* TiPBr [Pmmn], sheet, 1 layer: PBE+D3(BJ) formation energy -0.95 eV/atom
* LiBeAs [P4/nmm, no. 129]: PET-MAD-S 1.6+D3(BJ) (machine-learned potential) formation energy -0.59 eV/atom
* kesterite Cu$_{2}$ZnSnSe$_{4}$: PBEsol formation energy -0.37 eV/atom; vs experiment: formation enthalpy -0.50773 eV/atom (298 K, calorimetry from elements)
* NiCuSe$_{2}$S$_{2}$ [P2/m, no. 10]: PBEsol formation energy -0.21 eV/atom
* CuZnSe$_{2}$ [R3m, no. 160]: PBE formation energy -0.39 eV/atom
* ε-Ti2N [P42/mnm]: PBE (remark: doubtful: it includes the strain energy of another functional's geometry) formation energy -1.37 eV/atom; vs experiment: formation enthalpy -397.4 kJ/mol (handbook value quoted as experimental)
* MoVS$_{4}$ [Pmmn, no. 59]: PBE+D3(BJ) formation energy -0.98 eV/atom
* CsCl-type KCl: PBE+D4 (remark: doubtful: it includes the strain energy of another functional's geometry) formation energy -1.98 eV/atom; vs experiment: KCl (Fm-3m): formation enthalpy -436.75 kJ/mol (298.15 K)
* ordered Mg$_{0.5}$Zn$_{0.5}$Cl$_{2}$ [C2/m, no. 12], 2D sheet, 1 layer: PET-MAD-S 1.6 (machine-learned potential) (remark: doubtful: it includes the strain energy of another functional's geometry) formation energy -1.75 eV/atom
* Al3PSbAs [Cm]: PET-OMAD-S (machine-learned potential) formation energy -0.33 eV/atom
* MgCdZn2O4 [Pm]: PBEsol formation energy -1.63 eV/atom
* Sr$_{3}$InN$_{3}$ [P6$_{3}$/m, no. 176]: PBE+D3(BJ) (remark: doubtful: it includes the strain energy of another functional's geometry) formation energy -0.52 eV/atom